Computed values

MS-PBEl run on triclinic Al5Ge3 (P1), lattice fixed to that of Si5Ge3 finished: electronic density of states near the Fermi level (within about 0.2 eV) = 0.472 states/eV per atom
r2SCAN+D3(BJ)-ATM run on tetragonal BaLaZr2O5 (P4/mmm) finished: average volume per atom = 15.3 Å3/atom
SCAN+rVV10 run on NiPdO2 (I4122) (remark: doubtful: it includes the strain energy of another functional's geometry) finished: formation energy = -0.92 eV per atom
LDA run on trigonal Sn2Sc2Te5 (P-3m1) finished: formation energy = -0.75 eV per atom
TM run on cubic BeZn3Te4 (P-43m), biaxially strained by -1.5% in the (001) plane finished: average volume per atom = 25.9 Å3/atom
optB86b-vdW run on orthorhombic ordered Y2Hf0.5Zr0.5P3 (Cmmm) (remark: doubtful: it includes the strain energy of another functional's geometry) finished: formation energy = -1.58 eV per atom
PET-OMat-S (machine-learned potential) run on tetragonal LiBa2NS (P4/mmm) finished: lowest Γ-point phonon frequency excluding acoustic modes (imaginary reported as negative) = -28.30 cm⁻¹
r2SCAN+rVV10 run on Ni4AgSb (C2/m) finished: formation energy = 0.10 eV per atom
r²SCAN run on monoclinic ordered LuAgSe1.5S0.5 (Cm), at a pressure of 2 GPa finished: a-axis length = 14.94 Å, b lattice parameter = 4.026 Å, lattice constant c = 6.873 Å, mass density = 7.363 g cm⁻³, ⟨d_NN⟩ = 2.596 Å, mean distance between the lutetium site and the 6 closest atoms = 2.764 Å
GGA-PBEsol run on orthorhombic Mg2GaPN4 (Pmn2_1) finished: formation energy = -0.89 eV per atom
TASK run on trigonal GaAl2P2As (P3m1), biaxially strained by +1.5% in the (0001) plane finished: theoretical band gap = 2.38 eV
optPBE-vdW run on rhombohedral Ge7S3Se4 (R3m) finished: electron effective mass = 0.16 m₀
GGA-PBEsol run on orthorhombic PbHg3S2Te2 (Amm2) finished: formation energy = -0.18 eV per atom
PET-MAD-S 1.6 (machine-learned potential) run on tetragonal Sc6AgAuIn4 (I4/mmm) (remark: without LO-TO splitting) finished: maximum zone-center phonon frequency (no LO-TO splitting) = 230 cm⁻¹
rVV10 run on monoclinic NiAl2S4 (C2/m), lattice fixed to that of NiGa2S4 finished: Γ-point frequency of the computational cell's topmost phonon branch = 541.2 cm⁻¹, largest atomic spin magnetic moment = 1.262 μB
GGA-PBEsol run on orthorhombic WZrO4 (Imm2), lattice fixed to that of WMoO4 finished: electronic density of states near the Fermi level (within about 0.2 eV) = 0.267 states/eV per atom
r²SCAN run on NbAsS (Immm), -3% uniaxial strain along [001] finished: lowest Γ-point phonon frequency excluding acoustic modes (imaginary reported as negative) = 49.04 cm⁻¹
PET-MAD-S 1.6 (machine-learned potential) run on monoclinic CuCdAlS3 (Cm) finished: lowest Γ-point phonon frequency excluding acoustic modes (imaginary reported as negative) = 57.04 cm⁻¹, lattice thermal conductivity at 300 K, averaged over x, y and z = 4.224 W/(m K), average lattice thermal conductivity of the isotopically pure crystal at 300 K = 4.264 W/(m K)
DD-r2SCANH run on rhombohedral ordered In0.2Ga0.8P0.4As0.6 (R3m), at a pressure of 3 GPa finished: theoretical band gap = 1.72 eV
r2SCAN50 run on monoclinic Sn2PtS4Se2 (C2/m), biaxially strained by +1% in the (100) plane finished: theoretical band gap = 3.05 eV
HSE06+D3(BJ) run on InAs (P4/nmm) finished: average volume per atom = 22.4 Å3/atom; vs measured: InAs (F-43m): volume = 27.79 Å³/atom (diffraction)
HSE run on rhombohedral SrPd2Zn (R-3m) finished: electronic density of states near the Fermi level (within about 0.2 eV) = 0.277 states/eV per atom, average v_F = 8.638 10⁵ m/s
MACE-MPA-0 (machine-learned potential) run on RbAu2PTe4 (I222) (remark: without LO-TO splitting) finished: maximum zone-center phonon frequency (no LO-TO splitting) = 323 cm⁻¹
GGA-PBEsol run on Sc3Se2S (Immm), +1% uniaxial strain along [001] (remark: without LO-TO splitting) finished: maximum zone-center phonon frequency (no LO-TO splitting) = 372 cm⁻¹
r²SCAN run on hexagonal CdP2 (P6_3/mmc) finished: average volume per atom = 22.2 Å3/atom; vs measured: CdP2 (Pna21): volume = 23.07 Å³/atom (diffraction)
HSE06+BSE run on tetragonal Ag2ZnSiS4 (I-4) finished: RI at 589 nm (incl. excitons) = 2.659
LDA run on rhombohedral Zr2SiN (R-3m) finished: formation energy = -1.34 eV per atom
HSE run on rhombohedral TiV2C2 (R-3m) (remark: without LO-TO splitting) finished: maximum zone-center phonon frequency (no LO-TO splitting) = 700 cm⁻¹
r²SCAN run on trigonal In4Ga2P3As3 (P3m1), at a pressure of 4 GPa finished: theoretical smallest valence-to-conduction band gap at the same k-point = 0.621 eV
BEEF-vdW run on Ti2SeO (P-62m) finished: theoretical band gap = 0.00 eV
GGA-PBEsol run on hexagonal SrIn5 (P6/mmm) finished: theoretical band gap = 0.00 eV
GFN1-xTB (tight binding) run on 1T-NbSe2, shear strain of +1.8% between the [11-20] and [0001] directions finished: lowest Γ-point phonon frequency excluding acoustic modes (imaginary reported as negative) = 102.9 cm⁻¹